Computed values

We ran CHGNet 0.3.0 (machine-learned potential) on Ca3WO6 (P21/c) (-1.2% uniaxial strain along [100]) and found that its volume is 13.3 Å³ per atom. When unstrained Ca3WO6 (P21/c) is measured, the volume is 12.91 Å³/atom (diffraction).
When the hafnium tin selenide HfSn₂Se₆ (C2/m, No. 12) is calculated with r2SCAN+rVV10, the volume is 26.2 Å³ per atom.
We ran r2SCAN+rVV10 on Sn₃Br₂I₄ (P3̄m1, No. 164) (at p = 6 GPa) and found that its volume is 31.6 Å³ per atom.
We ran PBEsol on Au2GaSn2 (Cmc21) (-2.4% uniaxial strain along [010]) and found that its volume is 23.6 Å³ per atom.
When delafossite CuYO₂ (R3̄m, No. 166) (biaxially strained by +1.2% in the (101̄0) plane) is calculated with PET-OMAD-S (machine-learned potential), the volume is 15.3 Å³ per atom.
When In₆N₂P₃As (Cm, No. 8) is calculated with PBEsol, the volume is 22.0 Å³ per atom.
When the Co-Cu compound CoCu (P3m1, No. 156) (at p = 2 GPa) is calculated with PBEsol, the volume is 10.7 Å³ per atom.
When CaAgBi (P63mc) (at 6 GPa) is calculated with HSE06, the volume is 24.2 Å³ per atom.
When NiBaTe₂O₈ (R3̄, No. 148) (ferromagnetic alignment) is calculated with LDA+U, the volume is 13.4 Å³ per atom.
When the lead selenide Pb₂Se₃ (C2/c, No. 15) is calculated with PET-OMat-S (machine-learned potential) (remark: doubtful: it relaxed to a cell whose proportions differ from the given one's by over 8%), the volume is 29.4 Å³ per atom.
When Ba₃SeO₆ (R3̄, No. 148) is calculated with r2SCAN, the volume is 15.8 Å³ per atom.
When the tin mercury sulfide SnHg₃S₄ (P4̄3m, No. 215) is calculated with MACE-MPA-0 (machine-learned potential), the volume is 29.1 Å³ per atom.
When the Fe-Ir-Al compound FeIr₂Al₄ (P4/mmm, No. 123) is calculated with r2SCAN, the volume is 14.2 Å³ per atom.
We ran rVV10 on C₁₆H₁₁IO (P1, No. 1) and found that its volume is 10.8 Å³ per atom.
We ran MACE-MPA-0 (machine-learned potential) on the Ru-Pt-Ni compound Ru₄PtNi (Pm, No. 6) and found that its volume is 13.7 Å³ per atom.
We ran r2SCAN on KB₂BiO₆ (R3̄, No. 148) and found that its volume is 13.5 Å³ per atom.
When HgSr₂AsSb (Cmc2₁, No. 36) (biaxially strained by +1% in the (001) plane) is calculated with PET-OMAD-S (machine-learned potential), the volume is 30.5 Å³ per atom.
When Ga₃InN₃Sb (Cm, No. 8) (biaxially strained by -2.4% in the (001) plane) is calculated with PBEsol, the volume is 18.1 Å³ per atom.
When the rubidium aluminum sulfide RbAlS₂ (C2/c, No. 15) is calculated with LDA, the volume is 25.8 Å³ per atom.
When the Ag-Cu-Co-Sn compound AgCuCoSn (Pmmm, No. 47) is calculated with SG4, the volume is 14.5 Å³ per atom.
We ran PBEsol on Rh4Zn3Sn (I4/mmm) and found that its volume is 13.9 Å³ per atom.
When Hf4SnS9Se (P3m1) is calculated with r2SCAN+D3(BJ), the volume is 22.6 Å³ per atom.
When Sr4PBiO (I4mm) is calculated with SCAN+rVV10, the volume is 29.1 Å³ per atom.
When the chromium gallium carbide Cr₅Ga₂C₃ (R3̄m, No. 166) is calculated with MACE-MPA-0 (machine-learned potential), the volume is 10.6 Å³ per atom.
We ran TPSS on B2 RhAl (Pm-3m) (+2% biaxial strain in the (110) plane) and found that its volume is 13.7 Å³ per atom.
When V₂Hf₂C₃N (R3̄m, No. 166) is calculated with PBEsol, the volume is 10.3 Å³ per atom.
When the Fe-Sn compound Fe₇Sn (I4/mmm, No. 139) (uniaxial strain ∥ [001]: -2%) is calculated with PBEsol, the volume is 12.0 Å³ per atom.
When NiRbO₆I (P312, No. 149) (at p = 4.5 GPa) is calculated with PBEsol, the volume is 14.2 Å³ per atom.
We ran PBEsol on the Mg-Pd-Ag compound MgPd₄Ag₄ (I4/mmm, No. 139) and found that its volume is 15.6 Å³ per atom.
When B₂Al₂NP₃ (P3m1, No. 156) (uniaxial strain ∥ [112̄0]: +0.5%) is calculated with PBEsol, the volume is 13.4 Å³ per atom.
We ran HSE06 on ordered CuGaS₀.₅Te₁.₅ (P1, No. 1) and found that its volume is 25.2 Å³ per atom.
When MnCu3Fe6Al6 (C2) (+1% biaxial strain in the (010) plane) is calculated with PBEsol, the volume is 11.7 Å³ per atom.